| compound | space group | case | method | remark | formation energy [eV/atom] | observed |
|---|---|---|---|---|---|---|
| Ga₂Se₂Te | #109 | - | r2SCAN | - | -0.62 | - |
| MnCoCaGe₂ | #119 | - | LDA | doubtful: it includes the strain energy of another functional's geometry | -0.44 | - |
| C40 TaGe₂ | - | - | PBEsol | - | -0.32 | - |
| SnSiGe₃ | #12 | - | SCAN | doubtful: it includes the strain energy of another functional's geometry | 0.06 | - |
| Cu₂AgFrTeSe | #12 | (2,2) superlattice | PET-MAD-S 1.6+D3(BJ) (machine-learned potential) | doubtful: it relaxed to a cell whose proportions differ from the given one's by over 8% | -0.31 | - |
| Ag₂Na₂Br₃I | #5 | - | LDA | doubtful: it includes the strain energy of another functional's geometry | -1.00 | - |
| SnAg₅ | #155 | - | rSCAN | - | 0.01 | - |
| PbSnCl₄ | #2 | - | LDA | doubtful: it includes the strain energy of another functional's geometry | -1.21 | - |
| Sn₃NbS₇Se | #156 | - | rVV10 | - | -0.59 | - |
| Ca₂HFCl₂ | #115 | - | PBEsol | - | -2.41 | - |
| Mg2SnGe2O8 | C2/m | - | r2SCAN+D3(BJ)-ATM | doubtful: it includes the strain energy of another functional's geometry | -2.18 | - |
| epsilon-SnAg₃ | #59 | - | r2SCAN | - | 0.02 | formation enthalpy = -16.7 kJ/mol (ε, 298 K, nominal composition Ag0.744Sn0.256, tin solution calorimetry) |
| LiAlPb2O6 | R3 | - | r2SCAN | - | -1.74 | - |
| Cs2ThBr3Cl2I | Fmm2 | - | PBEsol | - | -1.99 | - |
| ScTiPt2 | Pmma | - | LDA | doubtful: it includes the strain energy of another functional's geometry | -1.06 | - |
| Sn₃ZrSSe₇ | #156 | - | optB88-vdW | - | -0.60 | - |
| Zr₂SiSb₃ | #115 | - | r2SCAN | - | -0.64 | - |
| AlIn₅P₄Sb₂ | #156 | - | r2SCAN+D4 | - | -0.29 | - |
| AlIn₂BP₄ | #38 | - | PET-OMAD-S (machine-learned potential) | - | -0.13 | - |
| AlW | #129 | - | AM05 | - | -0.10 | - |
| Bi₂SrO₆ | #162 | - | PBEsol | - | -1.46 | - |
| CdAs₂ | #98 | - | HSE06 | doubtful: it includes the strain energy of another functional's geometry | -0.15 | formation enthalpy = -23.4 kJ/mol (emf of a molten-salt cell) |
| LiNO₂ | #38 | - | PBEsol | - | -0.88 | LiNO2 (phase not stated): formation enthalpy = -372.4 kJ/mol (298 K) |
| Zn₂SiGePAs₃ | #1 | - | LDA | doubtful: it includes the strain energy of another functional's geometry | -0.17 | - |